1. β-cristobalite SiO2 (space group I-42d): PBE+D3(BJ) calculated energy band gap 5.9 eV [measured: SiO2 (quartz, P3121): band gap 9.0 eV (approximate)]
2. TiSiO4 (space group F-43m): GGA-PBE (remark: doubtful) directionally averaged hole effective mass (harmonic mean) 1.616 m₀
3. MnZnTe2 (space group Cm), +1.5% biaxial strain in the (010) plane: GGA-PBE distance from zinc to the furthest atom in its first coordination sphere 2.705 angstrom, εzz (z normal to the (010) plane) -1.212 %
4. VCd7Ge (space group Cmmm): GGA-PBE calculated Eg sampled on the k-grid (possibly larger than the full-zone gap, set to 0 when less than 0.1 eV) 0.00 eV
5. FeCo3PtNi3 (space group P-4m2, No. 115): vdW-DF-C09 (remark: doubtful: it includes the strain energy of another functional's geometry) ΔHf 0.0 eV/atom
6. HfZrO4 (space group I4_1/a, No. 88): GGA-PBE energy relative to the P21 phase 45.91 meV/atom
7. α-Sc, at 3 GPa: r²SCAN mean density of states in a window of roughly ±0.2 eV centred on EF 1.825 states/eV per atom, mean carrier speed at the Fermi energy 2.525 10⁵ m/s
8. HfGeO4 (space group I4_1/a, No. 88): GLLB-SC electron band mass 0.49 m₀
9. Pr2O3 (space group P-3m1): WC magnetization M 0.8 Bohr magnetons per atom
10. LiYZnP2 (space group Pmmm, No. 47): PET-OMAD-S (machine-learned potential) V/N 16 Å³/atom
11. SrCaPCl (space group P4/mmm, No. 123): GGA-PBE (remark: doubtful: it includes the strain energy of another functional's geometry) ΔHf -1.6 eV/atom
12. ZrSnSe2Te2, 2D sheet, ε = +4.8% along the shortest lattice translation, zero transverse strain: GGA-PBE calculated energy band gap 0.0 eV
13. K2PtC2 (space group P-3m1, No. 164): GGA-PBE lowest zone-center optical phonon frequency (negative if imaginary) 51.68 cm⁻¹
14. TaP (space group P6_3/mmc, No. 194): r²SCAN+rVV10 V/N 16 Å³/atom
15. InGaO3 (space group Cm, No. 8), -3.6% [010] uniaxial strain: PET-OMat-S (machine-learned potential) V/N 12 Å³/atom [measured: unstrained InGaO3 (P63/mmc): volume 11.42 Å³/atom (diffraction)]
16. TaNbN2 (space group P-6, No. 174): PW91 (remark: doubtful: it includes the strain energy of another functional's geometry) ΔHf -1.2 eV/atom